DFT results

At the revTPSS level, TeI4 [I41/amd, tetragonal] (remark: it relaxed far from the starting structure) shows a formation enthalpy of -0.1 eV atom⁻¹. In the lab, TeI4 (phase not stated) shows a formation enthalpy of -35.9 kJ/mol, or -0.0744 eV/atom (298.15 K, heat of solution).

At the BLYP level, D022 Pt3V [I4/mmm, tetragonal] shows a formation enthalpy of -0.5 eV atom⁻¹. In the lab, Pt3V (I4/mmm) shows a formation enthalpy of -110 kJ/mol (direct synthesis calorimetry at 1473 K).

According to r2SCAN+U+rVV10, TiOBr [Pmmn, orthorhombic] has a formation enthalpy of -2.4 eV atom⁻¹.

According to revPBE, V2C [Pbcn, orthorhombic] has a formation enthalpy of -0.5 eV atom⁻¹. Experiment gives V2C (phase not stated) a formation enthalpy of -146 kJ/mol (298 K).

At the revPBE+D3 level, Bi2Mo3O12 [P21/c] (remark: D3 may have made this false; it relaxed far from the starting structure) shows a formation enthalpy of -1.7 eV atom⁻¹.

At the BEEF-vdW level, cubic Laves phase Co2Hf shows a formation enthalpy of -0.3 eV atom⁻¹. Experimentally, it has a formation enthalpy of -118.2 kJ/mol (298 K, direct synthesis calorimetry).

According to PBEsol, cubic Laves phase Pt2Pr has a formation enthalpy of -1.0 eV atom⁻¹.

According to LAK, honeycomb IrNa2O3 has a formation enthalpy of -1.5 eV atom⁻¹.

According to r2SCAN+rVV10, corrected for spin-orbit coupling, CdI2-type FeI2 has a formation enthalpy of -0.2 eV atom⁻¹. Measurements on it find a formation enthalpy of -27 kcal/mol (298 K).

According to PBEsol, ZrSiS [P4/nmm, tetragonal] has a formation enthalpy of -1.3 eV atom⁻¹.

At the PBE+D3 level, HoAu3 [Pmmn] shows a formation enthalpy of -0.7 eV atom⁻¹.

At the HSE06 level, Ti4Ni2O [Fd-3m] shows a formation enthalpy of -1.1 eV atom⁻¹.

According to r2SCAN+D4, schafarzikite (FeSb2O4) has a formation enthalpy of -1.4 eV atom⁻¹.

At the revPBE level, Ti4CdCu3O12 [Im-3, cubic] shows a formation enthalpy of -1.9 eV atom⁻¹.

At the vdW-DF3-opt2 level, Zn2Ca [Imma, orthorhombic] shows a formation enthalpy of -0.3 eV atom⁻¹. When Zn2Ca (Imma) is measured, the formation enthalpy is -22.5 kcal/mol (298 K).

According to vdW-DF3-opt2, In4Te3 [Pnnm, orthorhombic] has a formation enthalpy of -0.3 eV atom⁻¹. In experiments on it, the formation enthalpy is -235.5 kJ/mol (powder, 298.15 K, bomb calorimetry of the reaction with Te to InTe).

According to vdW-DF-cx, Sn2Ir [Fm-3m, cubic] has a formation enthalpy of -0.3 eV atom⁻¹.

At the RPBE level, VCuRb2S4 [Fddd, orthorhombic] shows a formation enthalpy of -1.0 eV atom⁻¹.

According to MS2, Ga3Nd3Ge2O10S3 [P-62c, hexagonal] has a formation enthalpy of -2.2 eV atom⁻¹.

According to rVV10, α-ZrSi [Pnma] has a formation enthalpy of -0.8 eV atom⁻¹. In experiments on ZrSi (Pnma), the formation enthalpy is -37 kcal/mol (FeB type, 298 K).

According to PBE, cubic V4GaSe8 has a formation enthalpy of -0.7 eV atom⁻¹.

At the rVV10 level, defect chalcopyrite Ga2HgSe4 [I-4, tetragonal] shows a formation enthalpy of -0.5 eV atom⁻¹.

According to RPBE, TaPbSe2 [P-6m2, hexagonal] has a formation enthalpy of -0.6 eV atom⁻¹.

At the vdW-DF3-opt2 level, rock-salt YbS [Fm-3m] shows a formation enthalpy of -2.3 eV atom⁻¹. Measurements on it find a formation enthalpy of -97.9 kcal/mol (298 K).